Pt₄Cu₃ (No. 139) (same cell size and shape as Au₄Cu₃) was studied in DFT (PBEsol), where its DOS within ~0.2 eV of EF equals 1.237 states/eV per atom, its Voigt–Reuss–Hill shear modulus equals 31.89 GPa, its Hill Young's modulus EH equals 89.12 GPa, its C11 equals 164.2 GPa, its C12 equals 123.3 GPa and its C13 equals 143.6 GPa.

Fe₅GaIn₂ (No. 123) was studied in DFT (PBEsol), where its DOS within ~0.4 eV of EF equals 0.935 states/eV per atom, its near-EF spin polarization equals -47.67 % and its largest local spin magnetic moment μ_spin equals 2.689 μB.

Within MS-B86bl, ZrTeS₂ (No. 6) (remark: doubtful: it includes the strain energy of another functional's geometry) is found to have a ΔHf of -0.95 eV atom⁻¹.

SrGaSiH (P3m1) was studied in PET-MAD-S 1.6+D3(BJ) (machine-learned potential), where its mean atomic volume equals 18.3 Å^3/atom. As measured, it has a volume of 19.00 Å³/atom (diffraction).

Within DFT (PBEsol), ScSF (No. 129) is found to have a mean atomic volume of 13.4 Å^3/atom.

CaYCu₂Ga (No. 44) was studied in r2SCAN meta-GGA, where its bulk elastic modulus equals 71 GPa.

Ba₃SrNi₂Sb₂O₁₂ (No. 115) (same cell size and shape as Ba₃SrNi₂Bi₂O₁₂) was studied in DFT (PBEsol) (remark: doubtful), where its index of refraction at 589 nm equals 1.192, its Im(ñ) at 589 nm equals 1.385, its index of refraction at 193 nm equals 2.323 and its Im(ñ) at 193 nm equals 0.446.

Within BEEF-vdW, Co₄PtFe (No. 25) is found to have a DOS within ~0.2 eV of EF of 0.999 states/eV per atom, a near-EF spin polarization of -70.28 % and a largest local spin magnetic moment μ_spin of 2.781 μB.

wolframite-type GaTaO₄ (No. 13) was studied in RS-DDH, where its photon energy at which the absorption coefficient reaches 10 μm⁻¹ equals 5.993 eV, its reflectance (589 nm) equals 12.36 %, its index of refraction at 589 nm equals 2.084, its Im(ñ) at 589 nm equals 0.000, its index of refraction at 193 nm equals 3.019 and its Im(ñ) at 193 nm equals 0.445.

Within DFT-LDA, MnFe2Ni5 (Cmmm) (remark: doubtful: it includes the strain energy of another functional's geometry) is found to have a ΔHf of 0.01 eV atom⁻¹.

Cu₉ZnGa₂ (No. 123) was studied in vdW-DF-C09, where its DOS within ~0.4 eV of EF equals 0.263 states/eV per atom.

BiNi₂GaO₆ (No. 146) ((112̄0) in-plane biaxial strain of -2.4%) was studied in MACE-MPA-0 (machine-learned potential), where its strain energy Es equals 12.05 meV/atom and its average in-plane normal stress (+ tensile, − compressive) equals -7.316 GPa.

LiCrS₂ (No. 12) was studied in PET-OMat-S (machine-learned potential), where its ΔHf equals -1.02 eV atom⁻¹.

Ti3Ni4 (I4/mmm) was studied in r2SCAN meta-GGA, where its unit-cell parameter a equals 3.078 Å, its c-axis length equals 19.11 Å, its volumetric mass density equals 6.941 g/cm^3 and its mean distance to the closest neighbouring atom equals 2.491 Å.

Within MACE-MPA-0 (machine-learned potential), Ni8AuCoSn2 (P3m1) is found to have a ΔHf of 0.00 eV atom⁻¹.

TiCuFeAl (No. 216) was studied in WC, where its mean atomic volume equals 12.7 Å^3/atom.

Cr₃C₂ (No. 63) ([010] axis strained uniaxially by +1.2%) was studied in MACE-MPA-0 (machine-learned potential), where its strain energy Es equals 1.111 meV/atom and its longitudinal stress in uniaxial tension (+) or compression (−) equals 3.409 GPa.

Within HSE06 hybrid DFT, Nb3B4 (Immm) is found to have a ΔHf of -0.91 eV atom⁻¹.

PF3 (Ama2) (+1.5% biaxial strain in the (100) plane) was studied in DFT-LDA, where its computed band gap equals 5.47 eV.

Within DFT (PBEsol), NaPbLaBr₆ (No. 143) is found to have a computed band gap of 3.05 eV.

Within mBEEF, C₄₆H₅₄Si₂ (No. 2) is found to have a computed band gap of 1.37 eV.

TaMo₈ (No. 139) was studied in SevenNet-0 (machine-learned potential), where its bulk elastic modulus equals 236 GPa.

Mn₂CoPd₃ (No. 65) was studied in SOGGA, where its DOS within ~0.2 eV of EF equals 0.901 states/eV per atom, its near-EF spin polarization equals -34.92 % and its largest local spin magnetic moment μ_spin equals 3.623 μB.

Within r2SCAN meta-GGA, Ta₃Ti₄ (No. 139) (remark: doubtful: it relaxed to a cell whose proportions differ from the given one's by over 8%; without LO-TO splitting) is found to have a highest-frequency Γ mode without LO–TO splitting of 218 cm^-1.

TiNbSb (P4/nmm) was studied in r2SCAN meta-GGA, where its ΔHf equals -0.37 eV atom⁻¹.

Within DFT-LDA, NbVFe₆ (No. 187) is found to have a total magnetic moment per atom of 0.48 μB/atom.

Within rev-vdW-DF2, YHfPt₂ (No. 123) is found to have a ΔHf of -1.12 eV atom⁻¹.

SrCuCd₂F₈ (No. 65) was studied in MACE-MPA-0 (machine-learned potential) (remark: without LO-TO splitting), where its highest-frequency Γ mode without LO–TO splitting equals 410 cm^-1.

Sb₄As₂TeS₃ (No. 8) ([010] axis strained uniaxially by +0.8%) was studied in rev-vdW-DF2, where its DOS within ~0.2 eV of EF equals 0.026 states/eV per atom, its strain energy Es equals 0.294 meV/atom and its longitudinal stress in uniaxial tension (+) or compression (−) equals 0.471 GPa.

Within DFT-LDA, Pd5AgP (P4/mmm) is found to have a reflectance (589 nm) of 57.77 %, an index of refraction at 589 nm of 2.610, an Im(ñ) at 589 nm of 3.419, an index of refraction at 193 nm of 1.464 and an Im(ñ) at 193 nm of 1.492.

Within PBEsol+DMFT, BaTiP₂ (No. 129) is found to have a maximum PM-phase persistent d-shell moment of 0.000 μB, a maximum instantaneous local moment of a d shell of 1.550 μB and a quasi-particle mass in units of the bare band mass of 1.028.

MgNi₅Sn (No. 123) was studied in DFT (PBEsol), where its DOS within ~0.2 eV of EF equals 1.233 states/eV per atom, its Voigt–Reuss–Hill shear modulus equals 43.82 GPa, its Hill Young's modulus EH equals 119.5 GPa, its C11 equals 162.3 GPa, its C12 equals 146.1 GPa and its C13 equals 121.4 GPa.